Computed values

PBEsol run on RbScTe2 [No. 166] finished: elastic constant C33 = 59.78 GPa, elastic constant C44 = 21.90 GPa, Poisson's ratio (Hill average) = 0.255, longitudinal speed of sound in a polycrystal = 3.462 km/s, transverse speed of sound in a polycrystal = 1.987 km/s, elastic Debye temperature = 205.3 K
r2SCAN+D3(BJ)-ATM run on Nb5Si3 [I4/mcm], at 12 GPa finished: volume = 15.2 Å³/atom; vs observed: Nb5Si3 (I4/mcm) at ambient pressure: volume 15.91 Å³/atom (diffraction)
PET-OMat-S (machine-learned potential) run on ZrTiZnGa [No. 119], (001) in-plane biaxial strain of -2.4% finished: volume = 16.9 Å³/atom
optB88-vdW run on HfNb3In2 [No. 1], (001) in-plane biaxial strain of -2% finished: density of states within about 0.4 eV of the Fermi level = 0.768 states/eV per atom
PBEsol run on MgNb2S4 [No. 44], at 4 gigapascals finished: calculated band gap = 0.15 eV
r2SCAN run on Ba4Ge3O10 [No. 139] finished: volume = 13.2 Å³/atom
r2SCAN run on ZrTiMo2Si2 [No. 31] finished: density of states within about 0.4 eV of the Fermi level = 0.467 states/eV per atom, shear modulus (Hill average) = 106.7 GPa, Young's modulus (Hill average) = 269.7 GPa, Poisson's ratio (Hill average) = 0.264, longitudinal speed of sound in a polycrystal = 7.048 km/s, transverse speed of sound in a polycrystal = 3.994 km/s
EAM (force field) run on CuAl8 [No. 139] (remark: without LO-TO splitting) finished: top optical phonon = 269 cm-1